We ran HSE06 on CsSbS₂ (P2₁/c, No. 14) and found that its computed VBM–CBM gap is 2.6 eV.
We ran r2SCANh on Ag₁₆Ga₇Al₈VS₃₂ (I-4, No. 82) and found that its computed VBM–CBM gap is 2.5 eV.
When HfGeTe₄ (Cmc2₁, No. 36) is calculated with r2SCAN+D4, the computed VBM–CBM gap is 0.6 eV. Experimentally, HfGeTe4 (Cmc21) has an optical gap of 0.6 eV (assuming an indirect gap, at room temperature, from a Tauc plot of absorption).
When Y4Se7 (P-4b2) is calculated with HSE06, the computed VBM–CBM gap is 0.0 eV.
When ZnSnSbP (I2₁2₁2₁, No. 24) is calculated with r2SCAN+rVV10, the computed VBM–CBM gap is 0.2 eV.
We ran HSE06 on MgSb2Te4 (R-3m) and found that its computed VBM–CBM gap is 0.8 eV.
We ran HSE06 on Ba3Zr2S7 (I4/mmm) and found that its computed VBM–CBM gap is 1.2 eV. When Ba3Zr2S7 (P42/mnm) is measured, the band gap is 1.28 eV (single crystal, 295 K, photoluminescence peak).
When SrBe₃O₄ (P-62c, No. 190) is calculated with HSE06, the computed VBM–CBM gap is 5.8 eV.
When Dy2Se3 (Pnma) is calculated with HSE06+D3 (remark: 4f levels left out), the computed VBM–CBM gap is 0.8 eV.
When BaCu₂GeS₄ (P3₁21, No. 152) is calculated with HSE06, the computed VBM–CBM gap is 2.4 eV. Measurements on BaCu2GeS4 (P3121) find a band gap of 2.47 eV (powder).
We ran r²SCAN on ullmannite-type IrSbSe and found that its computed VBM–CBM gap is 1.5 eV.
We ran r2SCAN+rVV10 on Mg(CH5N3)6(BH4)2 (R-3) and found that its computed VBM–CBM gap is 5.2 eV.
When Tl₂GeSe₃ (P-1, No. 2) is calculated with HSE06, the computed VBM–CBM gap is 1.8 eV. Experimentally, it has a band gap of 1.7 eV (triclinic).
We ran DD-r2SCANH with spin-orbit coupling on Cd2ZnSe3 (Imm2) and found that its computed VBM–CBM gap is 1.9 eV. In experiments on Cd2ZnSe3 (alloy, P63mc), the band gap is 1.99 eV (295 K, photoluminescence).
When Ca₃TeO₆ (calcium orthotellurate) (R-3, No. 148) is calculated with DD-r2SCANH with spin-orbit coupling, the computed VBM–CBM gap is 6.7 eV.
When LaNbN2 (R-3m) is calculated with HSE06, the computed VBM–CBM gap is 0.0 eV.
When CuTaO₃ (C2/m, No. 12) is calculated with DD-RSH-CAM with spin-orbit coupling, the computed VBM–CBM gap is 4.1 eV. In the lab, CuTaO3 (R-3c) shows a band gap of 2.23 eV (powder, diffuse reflectance).
When SnIrSe (P21/c) is calculated with HSE06, the computed VBM–CBM gap is 0.9 eV.
When KDyTe₂ (R-3m, No. 166) is calculated with HSE06 (remark: 4f levels left out), the computed VBM–CBM gap is 2.0 eV.
When InPS₄ (I-4, No. 82) is calculated with evGW0, the computed VBM–CBM gap is 4.1 eV. In the lab, InPS4 (I-4) shows a band gap of 3.44 eV.
When Ag2SnTe2S (Cmc21) is calculated with HSE06, the computed VBM–CBM gap is 0.6 eV.
When SrGa₂As₂ (P2/m, No. 10) is calculated with HSE06, the computed VBM–CBM gap is 0.8 eV.
We ran HSE06 on MnMo₁₇N₃₆ (Cm, No. 8) and found that its computed VBM–CBM gap is 0.3 eV.
When Hf36SnSi17C18 (P-6m2) is calculated with PBEsol, the computed VBM–CBM gap is 0.0 eV.
When Sc₆ReSb₂ (P-62m, No. 189) is calculated with r2SCAN+rVV10, the computed VBM–CBM gap is 0.0 eV.
We ran HSE06 on AgInSeS (I2₁2₁2₁, No. 24) and found that its computed VBM–CBM gap is 1.2 eV.
We ran HSE06 on TeSe (P3₁21, No. 152) and found that its computed VBM–CBM gap is 1.0 eV. Measurements on Se0.5Te0.5 (alloy, P3121) find an optical gap of 0.75 eV (approximate, nominal composition, optical absorption).
We ran HSE06 on Ca3Al3TaSi2O14 (P321) and found that its computed VBM–CBM gap is 6.4 eV.
When K₈Pb₃CdCl₁₆ (C2/m, No. 12) is calculated with DD-r2SCANH with spin-orbit coupling, the computed VBM–CBM gap is 5.6 eV.
We ran HSE06 on CaBi2Se4 (P2/m) and found that its computed VBM–CBM gap is 1.4 eV.
We ran HSE06 on LiCdAsO4 (Cmcm) and found that its computed VBM–CBM gap is 4.0 eV.
When Cd₂ZnSe₂S (Cmc2₁, No. 36) is calculated with HSE06, the computed VBM–CBM gap is 2.0 eV.